Calculated properties

moschelite (HgI) [I4/mmm], at 2 GPa by LDA → CBM effective mass 0.16 m0
Cs₂SnGeCl₆ [No. 83] by GGA-PBEsol → formation enthalpy -1.43 eV/atom
MgHf2O5 [Cmcm], on the lattice of MgTi2O5 by r²SCAN → ⟨dNN⟩ 1.920 Å, mean Hf-site bond distance (CN = 6) 2.011 Å
12R-PbI2 [R-3m] by rVV10 → formation enthalpy -0.99 eV/atom; vs experiment: PbI2 (CdI2 type, P-3m1): formation enthalpy -175 kJ/mol
RuCoSi₄ [No. 166] by SevenNet-l3i5 (machine-learned potential) → Voigt–Reuss–Hill shear modulus 21.19 GPa, polycrystalline Young's modulus (Hill) 60.85 GPa, second-order elastic constant C11 168.2 GPa, second-order elastic constant C12 138.7 GPa, second-order elastic constant C13 148.8 GPa, second-order elastic constant C33 253.6 GPa
ZrSe₂ [No. 137] by r²SCAN+D3(BJ) → calculated bandgap 0.75 eV; vs experiment: ZrSe2 (P-3m1): band gap 1.18 eV
Fe2Co2PtNi [P4mm], -2.4% biaxial strain in the (001) plane by EAM (force field) → atomic volume 11.4 Å³ per atom
Hf₂Ti₂CN₃ [No. 166], under uniaxial strain of +4.5% in the [0001] direction, other dimensions fixed by GGA-PBE → density of states within about 0.2 eV of the Fermi energy 0.360 states/eV per atom, strain-induced change in total energy 30.18 meV/atom, longitudinal stress in uniaxial tension (+) or compression (−) 19.20 GPa
YZr₃ [No. 221] by GGA-PBE → Poisson's ratio from the Hill-averaged bulk and shear moduli 0.332, aggregate compressional wave velocity VP 4.261 km/s, polycrystalline transverse sound velocity 2.138 km/s, Debye temperature from elastic constants 244.5 K
AsGaSe₂Te [No. 160], fixed SbGaSe₂Te cell by LDA → calculated bandgap 0.19 eV
B2 NiAl [No. 221] by SevenNet-0 (machine-learned potential) → Voigt–Reuss–Hill shear modulus 35.28 GPa, polycrystalline Young's modulus (Hill) 99.07 GPa, second-order elastic constant C11 190.4 GPa, second-order elastic constant C12 163.0 GPa, second-order elastic constant C44 65.05 GPa, Poisson's ratio from the Hill-averaged bulk and shear moduli 0.404; vs experiment: shear modulus 71.5 GPa (B2, 298 K), Young's modulus 188 GPa (polycrystal, 298 K), C11 212 GPa, C12 143.2 GPa (B2), C44 116 GPa, Poisson's ratio 0.31 (CsCl type (B2))
Sr₂TiMnO₆ [No. 123], under uniaxial strain of +2% in the [100] direction, other dimensions fixed by LAK (remark: not the ground state) → largest local magnetic moment (spin contribution) 2.733 Bohr magnetons
Ba₂ZrSnO₆ [No. 123], +1.2% isotropic strain within the (110) plane by HSE06@PBE → calculated smallest direct gap 5.229 eV; vs experiment: unstrained BaZr0.5Sn0.5O3 (alloy, Pm-3m): band gap 4.2 eV (UV-vis diffuse reflectance at room temperature)
NaLiFe₂P₂ [No. 99], -1% isotropic strain within the (001) plane by GGA-PBE → density of states within about 0.2 eV of the Fermi energy 0.459 states/eV per atom
CuAl [No. 221], fixed NiAl cell by PET-MAD-S 1.6 (machine-learned potential) → Voigt–Reuss–Hill shear modulus 53.66 GPa, polycrystalline Young's modulus (Hill) 146.9 GPa, second-order elastic constant C11 207.8 GPa, second-order elastic constant C12 175.7 GPa, second-order elastic constant C44 113.1 GPa; vs experiment: unstrained CuAl (body-centred orthorhombic): Young's modulus 138 GPa
Li₄TiO₄ [No. 63], +0.5% strain applied along the [001] axis by GGA-PBE → a 7.955 Å, unit-cell parameter b 7.436 Å, lattice parameter c 6.203 Å, calculated density 2.528 g cm⁻³, ⟨dNN⟩ 1.895 Å, smallest first-neighbour distance of titanium 1.837 Å